1. YLa5Ge2N2 [P4mm]: DFT-r2SCAN largest atom-resolved magnetic moment 0.25 μB, magnetization 0.16 T, modulus of the electron spin polarization P(EF) 33 %, energetic preference for ferromagnetism over the lowest-lying alternative ordering 28 meV per magnetic atom
2. MnMgPr2O6 [R-3]: r²SCAN+U (remark: 4f moments left out) largest atom-resolved magnetic moment 2.57 μB, magnetization 0.00 T, energetic preference for ferromagnetism over the lowest-lying alternative ordering -4 meV per magnetic atom
3. MnLaSi [P4/nmm]: DFT-PBE largest atom-resolved magnetic moment 1.89 μB, magnetization 0.35 T, modulus of the electron spin polarization P(EF) 68 %, energetic preference for ferromagnetism over the lowest-lying alternative ordering 7 meV per magnetic atom [experiment: ordered moment = 3.27 μB (powder, for Mn, 1.4 K, neutron diffraction), saturation moment per atom = 0.08 μB (PbFCl type)]
4. Cu11O6 [C2/m]: DFT-r2SCAN (remark: the magnetic order is undecided) largest atom-resolved magnetic moment 0.20 μB, magnetization 0.00 T, modulus of the electron spin polarization P(EF) 0.0 %, energetic preference for ferromagnetism over the lowest-lying alternative ordering -0.1 meV per magnetic atom
5. IrEuSi [I4_1md]: DFT-r2SCAN largest atom-resolved magnetic moment 6.66 μB, magnetization 0.00 T, modulus of the electron spin polarization P(EF) 0.0 %, energetic preference for ferromagnetism over the lowest-lying alternative ordering -12 meV per magnetic atom
6. V7O15 [Cm]: r²SCAN+U largest atom-resolved magnetic moment 1.43 μB, magnetization 0.00 T, energetic preference for ferromagnetism over the lowest-lying alternative ordering -4 meV per magnetic atom
7. MnAu4 [I4/m]: DFT-r2SCAN largest atom-resolved magnetic moment 4.29 μB, magnetization 0.60 T, modulus of the electron spin polarization P(EF) 5 %, energetic preference for ferromagnetism over the lowest-lying alternative ordering 21 meV per magnetic atom [experiment: ordered moment = 4.15 μB (for Mn), saturation moment per atom = 0.83 μB (Ni4Mo type, extrapolated to 0 K)]
8. NiSrH2O [P4/mmm]: DFT-r2SCAN largest atom-resolved magnetic moment 1.13 μB, magnetization 0.00 T, energetic preference for ferromagnetism over the lowest-lying alternative ordering -280 meV per magnetic atom
9. Ba2Ru2O7 [C2]: DFT-r2SCAN largest atom-resolved magnetic moment 1.27 μB, magnetization 0.00 T, energetic preference for ferromagnetism over the lowest-lying alternative ordering -243 meV per magnetic atom
10. CrLaC2 [P4/nmm]: DFT-r2SCAN largest atom-resolved magnetic moment 3.08 μB, magnetization 0.00 T, modulus of the electron spin polarization P(EF) 0.0 %, energetic preference for ferromagnetism over the lowest-lying alternative ordering -389.1 meV per magnetic atom
11. GaPt4Mn2Sc [Cmmm]: DFT-PBE largest atom-resolved magnetic moment 3.75 μB, magnetization 0.00 T, modulus of the electron spin polarization P(EF) 0.0 %, energetic preference for ferromagnetism over the lowest-lying alternative ordering -122 meV per magnetic atom
12. FeNbV2O8 [P2/m]: r²SCAN+U (remark: the magnetic order is undecided) largest atom-resolved magnetic moment 3.98 μB, magnetization 0.28 T, energetic preference for ferromagnetism over the lowest-lying alternative ordering -12 meV per magnetic atom
13. Au2AlCrO4 [P-3m1]: r²SCAN+U largest atom-resolved magnetic moment 2.42 μB, magnetization 0.00 T, energetic preference for ferromagnetism over the lowest-lying alternative ordering -9 meV per magnetic atom
14. SrO4 [I4/mmm]: DFT-PBE largest atom-resolved magnetic moment 0.32 μB, magnetization 0.29 T, modulus of the electron spin polarization P(EF) 100 %, energetic preference for ferromagnetism over the lowest-lying alternative ordering 9 meV per magnetic atom
15. MnCoLa2O6 [C2/m]: r²SCAN+U largest atom-resolved magnetic moment 2.76 μB, magnetization 0.59 T, energetic preference for ferromagnetism over the lowest-lying alternative ordering 26 meV per magnetic atom [experiment: MnCoLa2O6 (P21/c): saturation moment per atom = 0.568 μB (powder, 5 K, vibrating-sample magnetometry at 5 T)]
16. V2CrAlO6 [R3]: r²SCAN+U largest atom-resolved magnetic moment 2.35 μB, magnetization 0.12 T, energetic preference for ferromagnetism over the lowest-lying alternative ordering -28.4 meV per magnetic atom
17. Ba2VO9As2 [P2_1]: r²SCAN+U (remark: the magnetic order is undecided) largest atom-resolved magnetic moment 0.73 μB, magnetization 0.06 T, energetic preference for ferromagnetism over the lowest-lying alternative ordering 0.0 meV per magnetic atom
18. NiMnAs2 [P-3m1]: DFT-r2SCAN largest atom-resolved magnetic moment 3.52 μB, magnetization 0.00 T, modulus of the electron spin polarization P(EF) 0.0 %, energetic preference for ferromagnetism over the lowest-lying alternative ordering -76 meV per magnetic atom
19. Gd2OS2 [P2_1/c]: DFT-r2SCAN largest atom-resolved magnetic moment 6.86 μB, magnetization 0.00 T, energetic preference for ferromagnetism over the lowest-lying alternative ordering -3 meV per magnetic atom
20. Al3Co8Nb4Si [I4/mmm]: DFT-r2SCAN largest atom-resolved magnetic moment 1.27 μB, magnetization 0.51 T, modulus of the electron spin polarization P(EF) 99 %, energetic preference for ferromagnetism over the lowest-lying alternative ordering 161 meV per magnetic atom
21. TiCr2O5 [P-1]: r²SCAN+U largest atom-resolved magnetic moment 2.42 μB, magnetization 0.00 T, energetic preference for ferromagnetism over the lowest-lying alternative ordering -14 meV per magnetic atom
22. IrMn2Hf3 [P-3m1]: DFT-r2SCAN largest atom-resolved magnetic moment 3.26 μB, magnetization 0.57 T, modulus of the electron spin polarization P(EF) 13 %, energetic preference for ferromagnetism over the lowest-lying alternative ordering 39 meV per magnetic atom
23. TaYEu2O6 [R-3]: DFT-r2SCAN (remark: the magnetic order is undecided) largest atom-resolved magnetic moment 6.70 μB, magnetization 0.00 T, energetic preference for ferromagnetism over the lowest-lying alternative ordering 0.0 meV per magnetic atom
24. VO [Cmcm]: r²SCAN+U largest atom-resolved magnetic moment 2.15 μB, magnetization 0.00 T, energetic preference for ferromagnetism over the lowest-lying alternative ordering -423 meV per magnetic atom
25. NiGdB4 [Cmmm]: DFT-r2SCAN largest atom-resolved magnetic moment 6.94 μB, magnetization 1.40 T, modulus of the electron spin polarization P(EF) 13 %, energetic preference for ferromagnetism over the lowest-lying alternative ordering 1 meV per magnetic atom
26. U4O4Te3 [I4/mmm]: DFT-r2SCAN largest atom-resolved magnetic moment 2.29 μB, magnetization 0.01 T, modulus of the electron spin polarization P(EF) 43 %, energetic preference for ferromagnetism over the lowest-lying alternative ordering -17 meV per magnetic atom
27. MgCoO2 [Fd-3m]: r²SCAN+U largest atom-resolved magnetic moment 2.62 μB, magnetization 0.92 T, energetic preference for ferromagnetism over the lowest-lying alternative ordering 2 meV per magnetic atom
28. Cr2Lu3F15 [R-3m]: r²SCAN+U (remark: the magnetic order is undecided) largest atom-resolved magnetic moment 2.41 μB, magnetization 0.00 T, energetic preference for ferromagnetism over the lowest-lying alternative ordering 0.0 meV per magnetic atom
29. LiTiO2 [Fddd]: r²SCAN+U largest atom-resolved magnetic moment 0.65 μB, magnetization 0.00 T, energetic preference for ferromagnetism over the lowest-lying alternative ordering -33 meV per magnetic atom
30. CdBaLi3 [Fmm2]: DFT-r2SCAN largest atom-resolved magnetic moment 0.05 μB, magnetization 0.02 T, modulus of the electron spin polarization P(EF) 23 %
31. WFeBa2O6 [P4mm]: r²SCAN+U largest atom-resolved magnetic moment 3.36 μB, magnetization 0.00 T, energetic preference for ferromagnetism over the lowest-lying alternative ordering -42 meV per magnetic atom [experiment: WFeBa2O6 (I4/m): ordered moment = 3.49 μB (for Fe, 10 K, neutron powder diffraction)]
32. spinel CrLiGeO4 [Imma]: DFT-r2SCAN largest atom-resolved magnetic moment 2.38 μB, magnetization 0.00 T, energetic preference for ferromagnetism over the lowest-lying alternative ordering -44 meV per magnetic atom